Q: What does DFT (PBE) give for the (110) TiCu₂Al surface (space group P4mm, no. 99) (10.3 Å film)?
A: The density of electronic states g(E) within roughly 0.2 eV on either side of the Fermi level is 0.759 states/eV per atom.

Q: What does DFT (r2SCAN) give for sodium wolframate (space group Fd3̄m, no. 227)?
A: The ε(0) is 6.
Experimentally, it has a static permittivity of 5.8 (ceramic, microwave frequency, cold sintered, over 92% dense).

Q: What does revPBE give for the (111) praseodymium surface (space group Fm3̄m, no. 225) (5.2 Å film)?
A: The net spin moment is 2.6 Bohr magnetons per atom.

Q: What does DFT (r2SCAN) give for the (100) rutile vanadium(IV) oxide surface (space group P4₂/mnm, no. 136) (11.5 Å film)?
A: The vacuum work function is 6.1 eV.
As measured, VO2 (P21/c) has a work function of 4.81 eV.

Task: estimate the DFT (r2SCAN) result for YSc₃In₂N₆ (space group Pmmm, no. 47) (remark: doubtful: it includes the strain energy of another functional's geometry).
Answer: formation energy referenced to the Pmmm phases of Sc₂InN₃ and Y₂InN₃ 30.23 meV per atom

Task: estimate the DFT (PBE) result for Ge substituting for B in BaGaBO3H2 (space group P63/m) (25% Ge).
Answer: calculated maximum gap around the Fermi energy 1.499 eV and calculated gap between the highest occupied and lowest unoccupied levels 0.474 eV

Task: estimate the DFT (r2SCAN) result for niobium(III) nitride (space group I4₁md, no. 109).
Answer: unit-cell edge length a 2.905 Å, unit-cell edge length c 10.31 Å, calculated density 8.168 g/cm^3, mean nearest-neighbour distance 2.219 Å and minimum interatomic distance 2.219 Å
When NbN (B1 (NaCl), Fm-3m) is measured, the density is 8.43 g/cm³.

Task: estimate the DFT (PBEsol) result for Ta₂Nb₄AsP₅ (space group Imm2, no. 44).
Answer: calculated gap between the highest occupied and lowest unoccupied levels 0.000 eV

Task: estimate the DFT (PBEsol) result for the (100) hafnium titanate surface (space group I4̄m2, no. 119) (5.8 Å film).
Answer: electron affinity (EA) 4.1 eV

Task: estimate the DFT-LDA result for defect chalcopyrite cadmium selenogallate (space group I4̄, no. 82).
Answer: ΔH_f -0.6 eV per atom

Q: What does EAM (force field) give for the (001) elemental iron surface (space group Fm3̄m, no. 225) (3.4 Å film)?
A: The surface energy is 1.6 J m-2.
Experiment gives Fe (δ, Im-3m) a mean surface energy of 2.22 J/m² (high temperature, near melting point).

Task: estimate the DFT (r2SCAN) result for AgCuAl (space group I4mm, no. 107).
Answer: ΔH_f -0.1 eV per atom

Task: estimate the DFT-LDA result for a 2D slab of 3R-moly disulfide (5 layers) (remark: doubtful).
Answer: E_vac − E_VBM 5.0 eV
When MoS2 (2H monolayer, P63/mmc) is measured, the ionisation energy is 6.02 eV (monolayer, UPS).

Q: What does DFT (PBEsol) give for Hg substituting for Zn in B2 YZn (1 in 16)?
A: The energy of substitution is -0.5 eV.

Q: What does DFT (PBE) give for a (111) thin film of Ag₃In (about 10 Å thick, with Li for the outermost Ag)?
A: The density of electronic states g(E) within roughly 0.2 eV on either side of the Fermi level is 0.585 states/eV per atom.

Task: estimate the DFT (r2SCAN) result for sphalerite-type cadmium(II) telluride.
Answer: cell volume per atom 35 Å³ per atom
When it is measured, the volume is 34.01 Å³/atom (diffraction).

Q: What does DFT (r2SCAN) give for ZrTi4N5 (space group R-3m)?
A: The ΔH_f is -1.9 eV per atom.

Q: What does DFT (PBE) give for Sn substituting for Al (next to 6 Al and 8 Ru) in Ru₂Cu₃Al₅ (space group P4/mmm, no. 123) (1 in 20) (remark: doubtful)?
A: The density of electronic states g(E) within roughly 0.4 eV on either side of the Fermi level is 0.305 states/eV per atom.

Task: estimate the PBE+D3 result for a neutral As monovacancy (site 1 of 4) in Ga₅BAs₆ (space group Pmm2, no. 25) (24-atom cell, from the pure elements) (remark: doubtful: it includes the strain energy of another functional's geometry).
Answer: E_f 3.2 eV

Task: estimate the WC result for a neutral Cd vacancy (site 5 of 5) in MgCd5S3Se3 (space group P3m1) (36-atom cell) (remark: doubtful: the moment doesn't fit the electron count, so bands are partly filled on this k-mesh).
Answer: total spin moment per cell 1.442 μB and maximum site-projected spin moment 0.174 μB

Q: What does DFT (r2SCAN) give for a neutral Mn-on-Sb antisite in MnSbSe2I (space group C2/m) (30-atom cell)?
A: The total spin moment per cell is 34 μB and the maximum site-projected spin moment is 4.455 μB.

Task: estimate the PET-OMat-S (machine-learned potential) result for a neutral As monovacancy (site 3 of 3) in In₂Ga₂As₃Sb (space group P1, no. 1) (32-atom cell, from the pure elements).
Answer: E_f 2.0 eV

Q: What does PW91 give for a neutral Mn monovacancy in barium manganese trioxide (space group P6₃mc, no. 186) (30-atom cell, from the pure elements) (remark: doubtful: it includes the strain energy of another functional's geometry)?
A: The E_f is 5.1 eV.

Q: What does DFT-LDA give for AlInO₃ (space group R3c, no. 161)?
A: The calculated density is 6.364 g/cm^3, the mean nearest-neighbour distance is 1.917 Å, the unit-cell edge length a is 5.100 Å, the unit-cell edge length c is 13.19 Å and the avg. distance from In to its 6 NNs is 2.170 Å.